SiI4 (Pa-3): theory against experiment

### Lattice constant a
| source | value | notes |
|---|---|---|
| PBE0 | 12.98 Å | calculated |
| vdW-DF3-opt2 | 11.72 Å | calculated |
| optB88-vdW | 11.86 Å | calculated |
| vdW-DF2 | 12.3 Å | calculated |
| r²SCANh | 12.31 Å | calculated |
| DFT (PBEsol) | 11.92 Å | calculated |
| vdW-DF-cx | 11.76 Å | calculated |
| HSE06+D3 | 11.63 Å | calculated |
| r²SCAN+rVV10 | 11.85 Å | calculated |
| DFT (r2SCAN) | 12.3 Å | calculated |
| DFT (PBE) | 13.12 Å | calculated |
| DFT-LDA | 11.45 Å | calculated |
| hybrid DFT (HSE06) | 12.97 Å | calculated |
| optB86b-vdW | 11.8 Å | calculated |
| measured | 12.01 Å | cubic |
| measured | 11.9 Å | cubic, DI_1 type, single crystal |
| measured | 11.98 Å | diffraction |

### Density
| source | value | notes |
|---|---|---|
| DFT (r2SCAN) | 3.82 g/cm³ | calculated |
| measured | 4.1 g/cm³ | - |